H2P-Si-Si(O)(O)-OCH3 dimer structure by VASP (PBE, half hole) → O 1s shift 0.38 eV, Si 2p shift of the left atom 0.50 eV, Si 2p shift of the right atom 2.85 eV
LiSnP3O9 in P-1, no. 2 by DFT (r2SCAN) → hole self-trapping energy 1.13 eV, depth of the self-trapped hole's level 2.85 eV
FeCoNi2P2 in P2_1/m, no. 11 by DFT (r2SCAN) → density 7.51 g/cm³, cohesive energy 4.67 eV/atom, states at Fermi level 0.372 per eV per atom
ZrSnS3 in Pnma, no. 62 by DFT (PBEsol) → density 4.40 g/cm³ [experiment: density 4.302 g/cm³ (orthorhombic, calculated from X-ray cell)]
WC-gated HfO2/SiO2 (2.8 nm/0.4 nm) dielectric stack by PBEsol rigid separation → work of separation 2.51 J/m²
Pd3Sn/Ir(111) at +1.2% strain, 150 °C by RPBE → lowest exchange energy with the second layer 1.09 eV, CO adsorption energy -0.847 eV
PrFe2Si2 in I4/mmm, (001) surface by DFT (r2SCAN) → adsorption energy of whole NH3 in r2SCAN -0.72 eV
CF3 on Si(111) by DFT (PBEsol) (remark: counted from the hydrogen-terminated face) → added surface stress -5.78 N/m
TiN-gated GaN with a 9-monolayer nitride barrier (layer sequence 7×Al, 2×Ga) and In in channel monolayer 3 at strain ε = −1% by our DFT code (PBE) (remark: planes in order from the GaN) → sheet density 15.1 10¹²/cm², mean barrier height 1.78 eV, least buckling of a nitride plane 0.59 Å, depth of the electron gas 5.94 Å, subband splitting 1.02 eV
HfO2: polar orthorhombic HfO2 with 1 C, 1 Ti and 1 H added, and 1 Hf removed, in charge state +1, structure 538b18 by our DFT code (PBEsol) → energy from the start -2.08 eV
TlBiP2S6 in P2_1, no. 4 by HSE06+D3 → volume 23.6 Å³ per atom [experiment: volume 23.81 Å³/atom (273 K, diffraction)]
NiCuSb2 in P-3m1, (10-10) surface, no spin by DFT (PBE) → surface energy 0.65 J/m²
SrPbSnF6 in Cmcm by r²SCAN+rVV10 → formation energy -3.08 eV per atom
LaPdSi3 in I4mm, no. 107 by DFT (r2SCAN) → net magnetic moment 0.00 μB per atom
LiBiCr2O8 in C2, no. 5 by r²SCAN+rVV10 → calculated band gap 2.15 eV
K3LuI6 in C2, no. 5 by hybrid DFT (HSE06) → calculated band gap 4.77 eV
U2NiC2 in I4/mmm, no. 139 by DFT (r2SCAN) → formation energy -0.28 eV per atom
KH4F5 in P4/nbm, no. 125 by r²SCAN+rVV10 → volume 11.9 Å³ per atom
CuAlSiTe4 in I-4, no. 82, (110) surface by HSE06, with the vacuum from r²SCAN+rVV10 → ionisation energy by HSE06 5.80 eV, electron affinity by HSE06 4.20 eV
B19 MoIr in Pmma, no. 51, (100) surface by DFT (r2SCAN) → work function 4.81 eV
KAgCa2Cl6 in Cmcm, no. 63 by r²SCAN+rVV10 → net magnetic moment 0.00 μB per atom
LiPa9 in C2/m, no. 12 by DFT (r2SCAN) → formation energy 0.03 eV per atom
GaP (dopant: Mg, dopant density: 3×10¹⁵/cm³, applied strain: +0.6%) by VASP (r²SCAN) (remark: the next with an even envelope) → splitting to the next level 33.3 meV
Cs2BiF5 in Cmcm by DFT (r2SCAN) → formation energy -2.81 eV per atom